First-principles data

PBEsol gives silicon-site arsenic in GeNi2SiTa2 in Pmc2_1 (1 in 4) a density of states within about 0.4 eV of the Fermi level of 0.535 states/eV per atom.
r2SCANh gives AgAlSe2 in Pna21 a calculated band gap of 2.5 eV. Measurements on AgAlSe2 (I-42d) find a band gap of 2.55 eV.
r²SCAN gives Co7IrGe8 in R3 a formation energy of -0.1 eV/atom.
HSE06 predicts that GeLi4S8SiZn2 in C2 (remark: doubtful: it includes the strain energy of another functional's geometry) has an energy of mixing from Li2ZnSiS4 and Li2ZnGeS4 in the I-4 structure of 0.598 meV/atom.